First-principles data

We ran GGA-PBEsol on a 2D slab of KBiCl4 (remark: doubtful) and found that its electron effective mass is 0.64 m0.

Experimentally, GaAs0.5Sb0.5 (alloy, F-43m) has a band gap of 0.81 eV. We ran r2SCAN0 on CuAu-ordered Ga2SbAs and found that its calculated band gap Eg is 1.25 eV.

Experiment gives unstrained Cu2HgGeS4 (I-42m) a volume of 19.84 Å³/atom (diffraction). We ran r2SCAN meta-GGA on stannite Cu2HgGeS4 (uniaxially strained by +2.25% along [110]) and found that its atomic volume is 20.1 A^3/atom.

We ran HSE06 hybrid DFT on HfWO5 (I4mm, tetragonal) (at a pressure of 20 GPa) and found that its calculated band gap Eg is 2.87 eV.